First-principles data

According to r2SCAN+D3(BJ), monoclinic Pt3Hf2Se5Te5 [Cm] has a unit cell dimension a of 32.24 Å, a cell length b of 3.815 Å and a cell length c of 6.338 Å. According to r2SCAN meta-GGA, monoclinic ZrHf5N4O6 [Cm] has a unit cell dimension a of 10.54 Å, a cell length b of 4.033 Å and a cell length c of 10.55 Å. According to r2SCAN meta-GGA, As substituting for Sn (site 2 of 4) in Sn8GeSi7 [P-4] (1 in 16) has a unit cell dimension a of 6.018 Å, a cell length c of 11.86 Å, an average distance from the dopant site to its 4 nearest neighbors of 2.625 Å and an atomic volume change ΔΩ/Ω_0 of -1.072 %. According to r2SCAN meta-GGA, Si substituting for In (4-fold site) in tetragonal InTe [I4/mcm] (25% Si) has a unit cell dimension a of 8.412 Å, a cell length c of 7.228 Å, an average distance from the dopant site to its 4 nearest neighbors of 2.571 Å and an atomic volume change ΔΩ/Ω_0 of -4.123 %. At the r2SCAN meta-GGA level, rhombohedral AlMo4W2Ti [R-3m] shows a unit cell dimension a of 4.449 Å and a cell length c of 21.75 Å. According to r2SCAN meta-GGA, As_Se in tetragonal HgCdMg2Se4 [I-42m] (1/16 substitution) has a unit cell dimension a of 6.030 Å, a cell length c of 12.19 Å, an average distance from the dopant site to its 4 nearest neighbors of 2.592 Å and an atomic volume change ΔΩ/Ω_0 of 0.019 %. According to r2SCAN meta-GGA, Tl substituting for Ga (site 2 of 3) in Ag3Ga2AlSe6 [I-4] (1 in 4) has a unit cell dimension a of 6.034 Å, a cell length c of 33.62 Å, an average distance from the dopant site to its 4 nearest neighbors of 2.679 Å and an atomic volume change ΔΩ/Ω_0 of 2.876 %. At the r2SCAN meta-GGA level, Ge3Si [P3] shows a unit cell dimension a of 6.841 Å and a cell length c of 6.525 Å. At the r2SCAN meta-GGA level, orthorhombic Ga2BaB2O7 [Cmcm] shows a unit cell dimension a of 11.71 Å, a cell length b of 8.730 Å and a cell length c of 5.810 Å. When it is measured, a = 11.743, b = 8.708, c = 5.804 Å (diffraction, on the paper's own axes). At the r2SCAN meta-GGA level, Ti_Zr in monoclinic ZrLaTe3 [C2/m] (1/6 substitution) shows a unit cell dimension a of 15.78 Å, a cell length b of 4.208 Å, a cell length c of 11.62 Å, an average distance from the dopant site to its 6 nearest neighbors of 2.908 Å and an atomic volume change ΔΩ/Ω_0 of -0.338 %. According to r2SCAN+D3(BJ), trigonal ordered HfSe1.8Te0.2 [P3m1] has a unit cell dimension a of 3.769 Å and a cell length c of 31.39 Å. According to DFT (PBEsol), Ga substituting for Ge in Cu2Sb-type MnAlGe [P4/nmm] (1 in 8) has a unit cell dimension a of 3.834 Å, a cell length c of 5.879 Å, an average distance from the dopant site to its 9 nearest neighbors of 2.595 Å and an atomic volume change ΔΩ/Ω_0 of 0.177 %. At the r2SCAN meta-GGA level, Ta_Zr in tetragonal Cu2ZrCa [P4/mmm] (1/8 substitution) shows a unit cell dimension a of 3.359 Å, a cell length c of 6.876 Å, an average distance from the dopant site to its 8 nearest neighbors of 2.627 Å and an atomic volume change ΔΩ/Ω_0 of -1.151 %. According to r2SCAN meta-GGA, Sc substituting for W in tetragonal WO3 [P4/ncc] (1 in 8) has a unit cell dimension a of 5.344 Å, a cell length c of 8.031 Å, an average distance from the dopant site to its 5 nearest neighbors of 2.030 Å and an atomic volume change ΔΩ/Ω_0 of 5.894 %. According to HSE06 hybrid DFT, H_O (site 3 of 4) in monoclinic Pb2MoO5 (dilead molybdate) [C2/m] (1/20 substitution) has a unit cell dimension a of 14.30 Å, a cell length b of 5.891 Å, a cell length c of 7.531 Å, an average nearest-neighbor distance at the doped site of 1.737 Å and an atomic volume change ΔΩ/Ω_0 of 0.856 %. According to HSE06+D3, orthorhombic Pd2S3 [Pmmn] has a unit cell dimension a of 5.712 Å, a cell length b of 5.800 Å, a cell length c of 6.398 Å, a crystallographic density D_x of 4.842 g/cm³, a mean nearest-neighbour distance of 2.228 Å and an average interlayer spacing of 6.398 Å. According to HSE06 hybrid DFT, trigonal ZnCd2SSe2 [P3m1] has a unit cell dimension a of 4.172 Å, a cell length c of 10.27 Å, a crystallographic density D_x of 5.149 g/cm³, a mean nearest-neighbour distance of 2.500 Å and a shortest interatomic distance of 2.342 Å. According to r2SCAN meta-GGA, Au_Sn in A15 SnTa3 (1/8 substitution) has a unit cell dimension a of 5.284 Å, an average distance from the dopant site to its 12 nearest neighbors of 2.951 Å and an atomic volume change ΔΩ/Ω_0 of -0.524 %. According to DFT (PBEsol), hexagonal K2UF6 (potassium hexafluorouranate(IV)) [P-62m] has a unit cell dimension a of 6.545 Å, a cell length c of 3.683 Å, a crystallographic density D_x of 5.228 g/cm³, a mean nearest-neighbour distance of 2.367 Å and a shortest interatomic distance of 2.251 Å. In experiments on it, a = 6.553, c = 3.749 Å (β1, single crystal, X-ray diffraction) and the density is 5.1 g/cm³ (β1, hexagonal, X-ray diffraction). At the r2SCAN meta-GGA level, P substituting for S (site 3 of 5) in Mg4Zn4S5Te3 [P3m1] (1 in 15) shows a unit cell dimension a of 4.074 Å, a cell length c of 27.29 Å, an average distance from the dopant site to its 4 nearest neighbors of 2.368 Å and an atomic volume change ΔΩ/Ω_0 of -0.437 %. At the r2SCAN meta-GGA level, Bi_Nb (site 1 of 3) in hexagonal Nb6CN5 [P-6m2] (1/24 substitution) shows a unit cell dimension a of 2.981 Å, a cell length c of 17.38 Å, an average distance from the dopant site to its 6 nearest neighbors of 2.460 Å and an atomic volume change ΔΩ/Ω_0 of 1.731 %. At the r2SCAN meta-GGA level, orthorhombic Cu2MgO3 [Pmmn] shows a unit cell dimension a of 4.017 Å, a cell length b of 9.358 Å and a cell length c of 3.180 Å. Experimentally, it has a = 4, b = 9.35, c = 3.19 Å (diffraction, on the paper's own axes). At the r2SCAN meta-GGA level, Pb substituting for Ba in Ba2TiSnO6 [Fm-3m] (1 in 8) shows a unit cell dimension a of 8.110 Å, an average distance from the dopant site to its 12 nearest neighbors of 2.854 Å and an atomic volume change ΔΩ/Ω_0 of -0.510 %. At the r2SCAN meta-GGA level, NiB [C2/c] shows a unit cell dimension a of 4.154 Å, a cell length b of 4.154 Å and a cell length c of 7.621 Å.